First-principles data

As measured, LiCl (Fm-3m) has a highest zone-centre phonon of 201 cm⁻¹ (film, far-infrared transmission). DFT-PBE predicts that B1 lithium chloride (pressurized to 7.5 GPa) (remark: without LO-TO splitting) has a highest zone-center phonon of 281 cm⁻¹. PET-OMAD-S (machine-learned potential) predicts that ZrP (Fm-3m) (remark: without LO-TO splitting) has a highest zone-center phonon of 329 cm⁻¹. DFT-PBEsol gives InGaN2 (No. 115) (remark: without LO-TO splitting) a highest zone-center phonon of 634 cm⁻¹. Experimentally, C (diamond, Fd-3m) at ambient pressure has a highest zone-centre phonon of 1332 cm⁻¹ (single crystal, Raman). DFT-PBEsol gives diamond (carbon) (pressurized to 8 GPa) (remark: without LO-TO splitting) a highest zone-center phonon of 1332 cm⁻¹. Experiment gives Sn (β-Sn, I41/amd) a highest zone-centre phonon of 126.6 cm⁻¹ (Γ5 mode, zero-pressure value of fit to pressure data, Raman spectroscopy). MACE-MPA-0 (machine-learned potential) gives beta-Sn (I41/amd) (at 3 GPa) (remark: without LO-TO splitting) a highest zone-center phonon of 129 cm⁻¹. DFT-PBEsol predicts that MoVC2 (R-3m) (remark: without LO-TO splitting) has a highest zone-center phonon of 713 cm⁻¹. GFN1-xTB (tight binding) gives Ti (P6/mmm) (at 12 GPa) (remark: without LO-TO splitting) a highest zone-center phonon of 317 cm⁻¹. PET-OMAD-S (machine-learned potential) gives half-Heusler TiPtGe (pressurized to 6 GPa) (remark: without LO-TO splitting) a highest zone-center phonon of 265 cm⁻¹. Measurements on TiO2 (rutile, P42/mnm) find a highest zone-centre phonon of 826 cm⁻¹ (Raman). DFT-PBEsol gives TiO2 (Pnma) (remark: without LO-TO splitting) a highest zone-center phonon of 1007 cm⁻¹. PET-OMAD-S (machine-learned potential) gives CsCl-type LiPb (remark: without LO-TO splitting) a highest zone-center phonon of 249 cm⁻¹. PET-OMat-S (machine-learned potential) gives Si3NbN4 (Pm-3m) (remark: without LO-TO splitting) a highest zone-center phonon of 482 cm⁻¹. DFT-PBEsol gives RbLaO2 (No. 166) (pressurized to 2.5 GPa) (remark: without LO-TO splitting) a highest zone-center phonon of 424 cm⁻¹.